Simulation summary

Formula & Space group & experiment & Method & Remark & Highest Γ-point phonon frequency [cm⁻¹] \\
\hline
TiMo₂AlC₂ MAX phase & - & highest zone-centre phonon = 704.2 cm⁻¹ (powder, Raman) & r2SCAN & without LO-TO splitting & 725 \\
gadolinium pyrogermanate & P1 & - & r2SCAN & without LO-TO splitting & 843 \\
mercury(I) monofluorophosphate & Ibam & - & r2SCAN & without LO-TO splitting & 1129 \\
SrHfTeO₆ & P3̄1c & - & r2SCAN & without LO-TO splitting & 691 \\